Calculated properties

We ran r2SCAN on Ca4Co3Ir3Pb2 [R-3m] (+1% biaxial strain in the (0001) plane) and found that its electronic density of states near the Fermi level (within about 0.4 eV) is 0.698 states/eV per atom, its spin polarization near the Fermi level is -22.49 %, its largest atomic spin magnetic moment is 1.848 μB, its energy difference ΔE with respect to the unstrained lattice is 2.082 meV per atom and its avg. in-plane stress (+ = tension) is 1.738 GPa. We ran MACE-MPA-0 (machine-learned potential) on Sc3Fe2Cu [P4/mmm] and found that its isotropic shear modulus μ (Hill approximation) is 41.03 GPa, its modulus of elasticity (Hill average) is 108.0 GPa, its second-order elastic constant C11 is 176.3 GPa, its second-order elastic constant C12 is 64.82 GPa, its second-order elastic constant C13 is 69.63 GPa and its second-order elastic constant C33 is 127.9 GPa. When VRuCoGa [F-43m] is calculated with N12, the magnetization M is 0.25 Bohr magnetons per atom. When VRuCoGa (alloy, Pm-3m) is measured, the saturation moment per atom is 0.21 μB (5 K, VSM magnetisation isotherm up to 40 kOe). We ran PBEsol on BaSrHf2O6 [R3m] and found that its lowest zone-center optical phonon frequency (negative if imaginary) is -136.2 cm⁻¹, its average ε∞ is 4.614, its mean long-wavelength refractive index is 2.148 and its signed birefringence (nε − nω) is -0.001. When Ruddlesden-Popper Ba2ZrO4 [I4/mmm] (+3% shear strain between [001] and [100]) is calculated with DD-RSH-CAM, the theoretical minimum direct band gap is 6.059 eV. When IrMoO5 [Amm2] (at 8 GPa) is calculated with r2SCAN, the cell parameter a is 3.728 Å, the cell length b is 3.874 Å, the lattice parameter c is 12.22 Å, the crystal density is 6.927 g/cc, the mean distance to the closest neighbouring atom is 1.866 Å and the minimum first-shell distance around O is 1.757 Å. When cubic sodium metatantalate [Pm-3m] is calculated with BLYP, the isotropic shear modulus μ (Hill approximation) is 110.0 GPa, the modulus of elasticity (Hill average) is 276.2 GPa, the second-order elastic constant C11 is 422.4 GPa, the second-order elastic constant C12 is 70.80 GPa and the second-order elastic constant C44 is 79.63 GPa. When InGaTa2O8 [Cm] is calculated with TASK, the theoretical bandgap energy is 5.16 eV. When Ge3SiC2 [P1] (at 5 GPa) is calculated with SCAN, the electronic density of states near the Fermi level (within about 0.2 eV) is 0.062 states/eV per atom. When Nb3S2 [I4/mmm] is calculated with LDA, the volume is 16.2 Å³ per atom. When Zn8Ge [I4/mmm] is calculated with r2SCAN, the crystal density is 7.373 g/cc, the mean distance to the closest neighbouring atom is 2.699 Å, the cell parameter a is 8.281 Å, the lattice parameter c is 3.913 Å and the average distance from the Zn site to its 12 nearest neighbors is 2.758 Å. We ran PET-OMat-S (machine-learned potential) on Mg4Au3In [P4/mmm] and found that its formation enthalpy is -0.48 eV atom⁻¹. When Ga2InAs3 [Cmc21] is calculated with HSE06, the theoretical bandgap energy is 0.87 eV. When MoRu6Co3 [P3m1] (+2% biaxial strain in the (10-10) plane) is calculated with SevenNet-l3i5 (machine-learned potential), the volume is 13.6 Å³ per atom. When Sr4PbTe5 [I4/mmm] is calculated with HSE06, the theoretical bandgap energy is 1.88 eV. We ran optPBE-vdW on silver bismuth diselenide [R3m] and found that its formation enthalpy is -0.15 eV atom⁻¹. Experimentally, AgBiSe2 (P-3m1) has a formation enthalpy of -94.1 kJ/mol (298 K, EMF). When Pt4GeSi [P4/mmm] is calculated with HSE06 (remark: doubtful: it includes the strain energy of another functional's geometry), the formation enthalpy is -0.71 eV atom⁻¹. When SrCd2YTe4 [Imma] (Imma order with 62% unlike pairs) is calculated with r2SCAN, the crystal density is 6.041 g/cc, the mean distance to the closest neighbouring atom is 3.090 Å, the cell parameter a is 8.923 Å, the cell length b is 12.56 Å and the lattice parameter c is 8.944 Å. We ran PET-OMat-S+D3(BJ) (machine-learned potential) on Cd5BeS5Se [Cm] and found that its volume is 23.5 Å³ per atom. When Pt3SSe2Te3 [P3m1] is calculated with rev-vdW-DF2, the electronic density of states near the Fermi level (within about 0.2 eV) is 0.353 states/eV per atom. When CrO3 [Pm-3m] is calculated with r2SCAN-L (remark: not the ground state), the electronic density of states near the Fermi level (within about 0.2 eV) is 0.974 states/eV per atom, the average vF is 2.722 10⁵ m/s, the spin polarization near the Fermi level is 37.52 % and the largest atomic spin magnetic moment is 2.939 μB. We ran SevenNet-0 (machine-learned potential) on Ti4FePd3 [P4/mmm] and found that its volume is 15.0 Å³ per atom. When β-Ti3Au [Pm-3n] is calculated with vdW-DF2, the volume is 17.6 Å³ per atom. In the lab, Ti3Au (Pm-3n) shows a volume of 16.54 Å³/atom (diffraction). When ZrSn2S4Se2 [C2/m] (+3% biaxial strain in the (001) plane, other dimensions held) is calculated with HSE06+D3, the mean distance to the closest neighbouring atom is 2.617 Å, the minimum first-shell distance around S is 2.585 Å and the longest S–X distance (X = first-shell neighbor) is 2.623 Å. When YLuN2 [P-3m1] (at 12 GPa) is calculated with optB88-vdW, the volume is 13.2 Å³ per atom. We ran SG4 on cubic barium silicide (+1.2% biaxial strain in the (001) plane) and found that its theoretical bandgap energy is 0.00 eV. Experiment gives unstrained BaSi2 (orthorhombic BaSi2 type, Pnma) a band gap of 1.3 eV (300 K, indirect). When BiSbSe3 [C2/m] is calculated with MACE-MPA-0 (machine-learned potential) (remark: doubtful: it includes the strain energy of another functional's geometry), the formation enthalpy is -0.28 eV atom⁻¹. When Fe2AlB2 [Cmmm] (+2.4% biaxial strain in the (001) plane) is calculated with PBEsol, the magnetization M is 0.42 Bohr magnetons per atom. As measured, unstrained Fe2AlB2 (Cmmm) has a saturation moment per atom of 0.48 μB (2 K, saturation magnetisation). When La2CuSn6 [Amm2] (+3% biaxial strain in the (001) plane, other dimensions held) is calculated with r2SCAN, the theoretical bandgap energy is 0.00 eV. We ran optB86b-vdW on Ca3Nb2TiO9 [P-3m1] (remark: doubtful: it includes the strain energy of another functional's geometry) and found that its formation enthalpy is -3.14 eV atom⁻¹. We ran PBEsol on hexagonal tungsten monocarbide [P-6m2] (+1.5% uniaxial strain along [11-20]) and found that its volume is 10.4 Å³ per atom. Measurements on unstrained WC (P-6m2) find a volume of 10.38 Å³/atom (300 K, diffraction). When Ta2MoS4Se2 [P-6m2] (+3% biaxial strain in the (0001) plane) is calculated with TM, the electronic density of states near the Fermi level (within about 0.2 eV) is 0.609 states/eV per atom.